When tetragonal TiCu₂Al(110) surface (#99) (10.3 Å film) is calculated with DFT-PBE, the density of states N(E) averaged over approximately EF ± 0.2 eV is 0.759 states/eV per atom.
We ran WC on a (001)-oriented film of RhCo₂ (about 12 Å thick ({110} on the underlying cubic axes), with Fe for the outermost Co) and found that its density of states N(E) averaged over approximately EF ± 0.2 eV is 1.585 states/eV per atom, its spin polarization near the Fermi level is -36.15 % and its maximum site-projected spin moment is 2.878 Bohr magnetons.
We ran DFT-r2SCAN on PtNiSi2 (Pmc21) and found that its density of states N(E) averaged over approximately EF ± 0.2 eV is 0.234 states/eV per atom.
When rhombohedral PbHfNP (#160) is calculated with DFT (LDA), the density of states N(E) averaged over approximately EF ± 0.2 eV is 0.313 states/eV per atom and the Fermi velocity averaged over the Fermi surface is 4.230 10⁵ m/s.
When orthorhombic WP₂(010) surface (5.5 Å film) is calculated with DFT-PBE, the density of states N(E) averaged over approximately EF ± 0.2 eV is 0.767 states/eV per atom.
We ran DFT-PBEsol on trigonal Cu₂GaAl₂(11-20) surface (#156) (6.2 Å film) (remark: doubtful) and found that its density of states N(E) averaged over approximately EF ± 0.2 eV is 0.267 states/eV per atom.
When a sheet of ZrMoS4 (Pmmn) (1 layer) is calculated with DFT (LDA), the density of states N(E) averaged over approximately EF ± 0.2 eV is 0.583 states/eV per atom.
We ran DFT-PBE on epsilon-Ti₂N(100) surface (4.9 Å film) and found that its density of states N(E) averaged over approximately EF ± 0.2 eV is 1.463 states/eV per atom.
When a (100) film of WGeSi (about 8 Å thick) is calculated with DFT-PBE, the density of states N(E) averaged over approximately EF ± 0.2 eV is 0.543 states/eV per atom.
When the (001) surface of rock-salt YAs (Fm-3m) (11.7 Å film) is calculated with DFT-PBEsol, the density of states N(E) averaged over approximately EF ± 0.2 eV is 0.105 states/eV per atom.
When an atomically thin sheet of trigonal YBr (#164) (2 layers) is calculated with r²SCAN+SOC, the density of states N(E) averaged over approximately EF ± 0.2 eV is 1.381 states/eV per atom.
We ran DFT-PBEsol on orthorhombic ordered TaGa₀.₅Al₀.₅(110) surface (#47) (7.0 Å film) and found that its density of states N(E) averaged over approximately EF ± 0.2 eV is 0.572 states/eV per atom.
We ran rSCAN on orthorhombic NiGe (#62) and found that its density of states N(E) averaged over approximately EF ± 0.2 eV is 0.271 states/eV per atom.
When fluorite-type CoSi₂(111) surface (#225) (15.5 Å film) is calculated with DFT-PBEsol, the density of states N(E) averaged over approximately EF ± 0.2 eV is 0.465 states/eV per atom.
When orthorhombic ZrTa₂C₃(001) surface (#71) (19.3 Å film) is calculated with DFT-PBE, the density of states N(E) averaged over approximately EF ± 0.2 eV is 0.307 states/eV per atom.
When a (001)-oriented film of NiSi (about 14 Å thick, with Pd for the outermost Ni) is calculated with DFT (LDA), the density of states N(E) averaged over approximately EF ± 0.2 eV is 0.335 states/eV per atom.
When CsMnP (P4/nmm) is calculated with DFT (LDA), the density of states N(E) averaged over approximately EF ± 0.2 eV is 0.966 states/eV per atom, the spin polarization near the Fermi level is -53.21 % and the maximum site-projected spin moment is 1.527 Bohr magnetons. As measured, it has an ordered moment of 3.55 μB (for Mn, at 5 K, by neutron diffraction, on a powder).
We ran DFT-r2SCAN on rhombohedral MoB₂(11-20) surface (7.5 Å film) and found that its density of states N(E) averaged over approximately EF ± 0.2 eV is 0.429 states/eV per atom.
We ran DFT-PBE on a (100)-oriented film of ordered W₀.₅Mo₀.₅Si₂ (about 8 Å thick ({001} on the underlying tetragonal axes), with As for the outermost Si) and found that its density of states N(E) averaged over approximately EF ± 0.2 eV is 0.713 states/eV per atom.
When trigonal Hf₂ZrCN₂(10-10) surface (#164) (8.4 Å film) is calculated with DFT-PBE, the density of states N(E) averaged over approximately EF ± 0.2 eV is 0.317 states/eV per atom.
We ran rev-vdW-DF2 on an atomically thin sheet of 1T-TiSe₂ (2 layers) and found that its density of states N(E) averaged over approximately EF ± 0.2 eV is 0.264 states/eV per atom.
When bcc In(110) surface (5.4 Å film) is calculated with DFT-PBEsol, the density of states N(E) averaged over approximately EF ± 0.2 eV is 0.652 states/eV per atom.
We ran DFT-PBE on orthorhombic NiSb₂(010) surface (#58) (9.5 Å film) and found that its density of states N(E) averaged over approximately EF ± 0.2 eV is 0.548 states/eV per atom.
We ran DFT-r2SCAN on the (110) surface of CoPd2Ni (Pmm2) (8.5 Å film) and found that its density of states N(E) averaged over approximately EF ± 0.2 eV is 0.929 states/eV per atom, its spin polarization near the Fermi level is -70.25 % and its maximum site-projected spin moment is 2.223 Bohr magnetons.
When C49 ZrSi₂(001) surface (9.1 Å film) is calculated with DFT-PBEsol, the density of states N(E) averaged over approximately EF ± 0.2 eV is 0.374 states/eV per atom.
We ran r²SCAN+rVV10 on rhombohedral TaS₂ (#166) and found that its density of states N(E) averaged over approximately EF ± 0.2 eV is 0.451 states/eV per atom and its Fermi velocity averaged over the Fermi surface is 5.735 10⁵ m/s.
When rock salt ScBi (#225) is calculated with DFT-PBEsol, the density of states N(E) averaged over approximately EF ± 0.2 eV is 0.197 states/eV per atom and the Fermi velocity averaged over the Fermi surface is 6.487 10⁵ m/s.
We ran DFT-r2SCAN on tetragonal Au (#139) and found that its density of states N(E) averaged over approximately EF ± 0.2 eV is 0.265 states/eV per atom and its Fermi velocity averaged over the Fermi surface is 14.69 10⁵ m/s.
When trigonal Ti₂NbCN₂(10-10) surface (#164) (7.9 Å film) is calculated with DFT-PBE, the density of states N(E) averaged over approximately EF ± 0.2 eV is 0.391 states/eV per atom.
When trigonal TaMoCN(11-20) surface (#156) (4.4 Å film) is calculated with r²SCAN+SOC, the density of states N(E) averaged over approximately EF ± 0.2 eV is 0.368 states/eV per atom.
We ran DFT (LDA) on MnFeNi2 (I-4m2) and found that its density of states N(E) averaged over approximately EF ± 0.2 eV is 0.693 states/eV per atom, its Fermi velocity averaged over the Fermi surface is 3.228 10⁵ m/s, its spin polarization near the Fermi level is -36.36 % and its maximum site-projected spin moment is 3.475 Bohr magnetons.
When EuGe2-type BaSi₂(11-20) surface (4.1 Å film) is calculated with DFT-PBEsol (remark: doubtful), the density of states N(E) averaged over approximately EF ± 0.2 eV is 0.380 states/eV per atom.